Simulation summary

Formula	Symmetry	Theory	Remark	Result	experiment
RhF2	P2_1/c, #14	r2SCAN	-	largest atom-resolved magnetic moment 0.71 μB; magnetic polarization J 0.00 T; energy gain of the FM state over the most stable alternative spin configuration -9.1 meV per magnetic atom	-
Bi2Np	Cmmm, #65	r2SCAN	-	largest atom-resolved magnetic moment 3.99 μB; magnetic polarization J 0.00 T; Fermi-level spin polarization magnitude 0.0 %; energy gain of the FM state over the most stable alternative spin configuration -15 meV per magnetic atom	-
Ga3Pd2Ce	P6/mmm, #191	r2SCAN	the magnetic order is undecided	largest atom-resolved magnetic moment 0.90 μB; magnetic polarization J 0.00 T; Fermi-level spin polarization magnitude 0.0 %; energy gain of the FM state over the most stable alternative spin configuration -2 meV per magnetic atom	-
γ-iron disilicide	-	PBE	-	largest atom-resolved magnetic moment 0.18 μB; magnetic polarization J 0.06 T; Fermi-level spin polarization magnitude 0.0 %; energy gain of the FM state over the most stable alternative spin configuration 2 meV per magnetic atom	-
Al2Ga2Eu	I4/mmm, #139	r2SCAN	-	largest atom-resolved magnetic moment 6.84 μB; magnetic polarization J 0.82 T; Fermi-level spin polarization magnitude 25 %; energy gain of the FM state over the most stable alternative spin configuration 16 meV per magnetic atom	saturation moment per atom 1.4 μB (tetragonal ordered BaAl4-type, Al on 4d and Ga on 4e, single crystal, 1.8 K, magnetisation isotherms up to 7 T)
CrVO4-type titanium(III) phosphate	-	r2SCAN	-	largest atom-resolved magnetic moment 0.66 μB; magnetic polarization J 0.00 T; energy gain of the FM state over the most stable alternative spin configuration -38 meV per magnetic atom	-
UAsTe	P4/nmm	r2SCAN	the magnetic order is undecided	largest atom-resolved magnetic moment 2.42 μB; magnetic polarization J 0.38 T; Fermi-level spin polarization magnitude 82 %; energy gain of the FM state over the most stable alternative spin configuration 1 meV per magnetic atom	UAsTe (I4/mmm): ordered moment 1.59 μB (for U, 4.2 K, neutron powder diffraction), saturation moment per atom 0.43 μB (magnetization)
CeFeCoGe2	I-4m2	r2SCAN	-	largest atom-resolved magnetic moment 2.48 μB; magnetic polarization J 0.00 T; Fermi-level spin polarization magnitude 0.0 %; energy gain of the FM state over the most stable alternative spin configuration -5 meV per magnetic atom	-
ZrLaSb	P4/nmm, #129	PBE	-	largest atom-resolved magnetic moment 0.12 μB; magnetic polarization J 0.04 T; Fermi-level spin polarization magnitude 2 %; energy gain of the FM state over the most stable alternative spin configuration 3 meV per magnetic atom	-
Ti2NiTe4	C2/m, #12	r²SCAN+rVV10	-	largest atom-resolved magnetic moment 0.53 μB; magnetic polarization J 0.00 T; Fermi-level spin polarization magnitude 44 %	-
ThCr2Ge2C	P4/mmm	PBE	-	largest atom-resolved magnetic moment 0.54 μB; magnetic polarization J 0.00 T; Fermi-level spin polarization magnitude 0.0 %; energy gain of the FM state over the most stable alternative spin configuration -13 meV per magnetic atom	-
V2CoO7	R-3, #148	r²SCAN+U	-	largest atom-resolved magnetic moment 0.98 μB; magnetic polarization J 0.00 T; energy gain of the FM state over the most stable alternative spin configuration -1 meV per magnetic atom	-
InRh2Ce	Fm-3m, #225	PBE	-	largest atom-resolved magnetic moment 0.30 μB; magnetic polarization J 0.06 T; Fermi-level spin polarization magnitude 31 %; energy gain of the FM state over the most stable alternative spin configuration 2 meV per magnetic atom	-
B2 thorium monoantimonide	-	r2SCAN	-	largest atom-resolved magnetic moment 0.36 μB; magnetic polarization J 0.14 T; Fermi-level spin polarization magnitude 1 %; energy gain of the FM state over the most stable alternative spin configuration 25.9 meV per magnetic atom	-
rock-salt cerium mononitride	-	r2SCAN	the magnetic order is undecided	largest atom-resolved magnetic moment 0.60 μB; magnetic polarization J 0.25 T; Fermi-level spin polarization magnitude 66 %; energy gain of the FM state over the most stable alternative spin configuration 3 meV per magnetic atom	-
VCrO5	Pmn2_1, #31	r²SCAN+U	the magnetic order is undecided	largest atom-resolved magnetic moment 0.80 μB; magnetic polarization J 0.13 T; energy gain of the FM state over the most stable alternative spin configuration 0.0 meV per magnetic atom	-